Simulation summary

Crystal, Symmetry, Case, Method, Remark, Result, experiment
strontium zirconium titanium oxide (Sr₂ZrTiO₆), "I4/m, #87", -, DFT (PBE), -, lattice parameter along the a axis 5.688 Å; c-axis lattice parameter 8.162 Å; ρ 5.161 g/cm3; average nearest-neighbor distance 2.125 Å; shortest bond length from Zr to its first coordination sphere 2.096 Å; longest center-to-vertex distance in the Zr coordination polyhedron 2.099 Å, -
AlB₃N₂P₂, "P3m1, #156", at 1 GPa, r²SCAN+rVV10, -, average DOS within approximately ±0.2 eV of the Fermi level 0.152 states/eV per atom, -
indium chromium oxide (In₆CrO₁₂), "R3̄, #148", -, DFT (PBEsol), -, volume 11.9 Å3/atom, -
GaSb (gallium antimonide), "P4/mmm, #123", on the lattice of AlSb, DFT (PBEsol), -, lowest optical phonon frequency at Γ (imaginary shown as negative) 91.10 1/cm, -
zinc-blende Sn₀.₅Ge₀.₅, -, -, rSCAN, doubtful: it includes the strain energy of another functional's geometry, formation enthalpy 0.04 eV/atom, -
CdSTe₄, "Pmn2₁, #31", -, DFT (PBE), -, formation enthalpy 0.07 eV/atom, -
alpha-tin monoxide, "P4/nmm, #129", -1.5% biaxial strain in the (001) plane, PBE+D3(BJ), -, lowest optical phonon frequency at Γ (imaginary shown as negative) 113.5 1/cm, -
ordered Mg₀.₅Zn₀.₅O, "P3m1, #156", +2% biaxial strain in the (0001) plane, DFT (PBEsol), -, electron effective mass 0.26 m_e, -
Y₂O₂Te (yttrium oxytelluride), "I4/mmm, #139", -, DFT (PBEsol), -, computed Eg 1.01 eV, -
strontium tin hafnium oxide (Sr₂SnHfO₆), "Fm3̄m, #225", -, MACE-MPA-0 (machine-learned potential), -, volume 13.9 Å3/atom, -
intermetallic FeCoPdNi, "Pmmm, #47", -3% uniaxial strain along [010], DFT (r2SCAN), -, average DOS within approximately ±0.2 eV of the Fermi level 0.458 states/eV per atom; average electron speed at the Fermi level 4.636 10⁵ m/s; spin polarization near the Fermi level -39.78 %; largest single-site spin moment (m_max) 3.118 Bohr magnetons, -
tantalum tungsten molybdenum carbide (TaWMoC₃), "P3m1, #156", -, DFT (PBE), -, average DOS within approximately ±0.2 eV of the Fermi level 0.440 states/eV per atom, -
Hf2CN, R-3m, +1% uniaxial strain along [100], CHGNet 0.3.0 (machine-learned potential), -, elastic strain energy 0.934 meV/atom; stress along the uniaxial loading direction (positive for tension) 2.479 GPa, -
PrBi2O4Cl, P4/mmm, -, DFT (PBEsol), -, volume 16.8 Å3/atom, volume 17.28 Å³/atom (diffraction)
lutetium zirconium selenide (Lu₃ZrSe₄), "Pm3̄m, #221", -, DFT (PBEsol), -, volume 21.0 Å3/atom, -
HfSnSi2O8, I-4m2, -1% biaxial strain in the (001) plane, MACE-MPA-0 (machine-learned potential), -, elastic strain energy 2.409 meV/atom; mean in-plane stress (negative in compression) -3.594 GPa, -